Calculated properties

r2SCAN gives AlPtBa (P213, No. 198) a calculated band gap of 0.0 eV.

HSE06 gives CuAlSnTe4 (I-4) a calculated band gap of 0.7 eV.

DD-r2SCANH with spin-orbit coupling gives TaLuO4 (I41/a, No. 88) a calculated band gap of 6.9 eV.

r2SCAN predicts that RbCdAs (P63/mmc) has a calculated band gap of 0.1 eV.

r2SCAN predicts that Ru2SmCP (Cmcm, No. 63) (remark: 4f levels left out) has a calculated band gap of 0.0 eV.

LDA gives SrCaHg2O4 (R-3m) a calculated band gap of 2.5 eV.

DD-r2SCANH with spin-orbit coupling gives ZnYRbTe3 (Cmcm, No. 63) a calculated band gap of 2.3 eV.

HSE06 predicts that CuDyS2 (Pnma, No. 62) (remark: 4f levels left out) has a calculated band gap of 2.6 eV.

HSE06 gives CaBaLi2H6 (P4/mmm, No. 123) a calculated band gap of 2.7 eV.

r2SCAN gives AuPt2Mg (P4/nmm, No. 129) a calculated band gap of 0.0 eV.

GW (G0W0@r2SCAN) predicts that Al2ScLuO6 (Pmn21, No. 31) has a calculated band gap of 7.9 eV.

GW (G0W0@r2SCAN) predicts that defect chalcopyrite CdAl2Se4 (I-4) has a calculated band gap of 3.7 eV. Experimentally, it has a band gap of 3.08 eV (13 K, optical energy gap).

HSE06 gives La2ZrS5 (Pnma) a calculated band gap of 1.9 eV.

r2SCAN gives GaNi3Sb (P-6m2, No. 187) a calculated band gap of 0.0 eV.

HSE06 predicts that ThCBr (C2/m, No. 12) has a calculated band gap of 0.0 eV.

r2SCAN predicts that CuBa (Pnma, No. 62) has a calculated band gap of 0.0 eV.

HSE06 predicts that BaPbO4H4 (P2, No. 3) has a calculated band gap of 4.2 eV.

r2SCAN+rVV10 gives NbAgSe3 (Cmcm, No. 63) a calculated band gap of 0.0 eV.

HSE06 gives MgBaH4 (Cmcm, No. 63) a calculated band gap of 3.2 eV.

evGW0 predicts that InMg2KCl6 (P4/mmm, No. 123) has a calculated band gap of 6.9 eV.

r2SCAN predicts that Rh2P (Fm-3m, No. 225) has a calculated band gap of 0.0 eV. In the lab, it shows a band gap of 0 eV (C1, a metal, no gap).

HSE06 predicts that ThN2H2 (P21/m, No. 11) has a calculated band gap of 3.7 eV.

HSE06 predicts that Zn3Tl2O4 (C2/c, No. 15) has a calculated band gap of 2.5 eV.

HSE06 predicts that InNbO4 (P2/c) has a calculated band gap of 4.8 eV.

r2SCAN gives MgY2Ge2 (P4/mbm, No. 127) a calculated band gap of 0.0 eV.

HSE06 gives PbCdB2O6 (R-3, No. 148) a calculated band gap of 2.9 eV.

PBE gives PdGdCa (P-62m, No. 189) a calculated band gap of 0.0 eV.

evGW0 gives cubic CaSiO3 perovskite (Pm-3m) a calculated band gap of 7.5 eV.

r2SCAN+rVV10 predicts that CdPbO3 (R3c, No. 161) has a calculated band gap of 0.0 eV.

r2SCAN+U predicts that VKTeO6 (P3, No. 143) has a calculated band gap of 2.1 eV.

HSE06 predicts that Sn2RbTe2Cl (Pmn21, No. 31) has a calculated band gap of 1.1 eV.

HSE06 gives Nb2BaCs2O7 (C2/m, No. 12) a calculated band gap of 3.4 eV.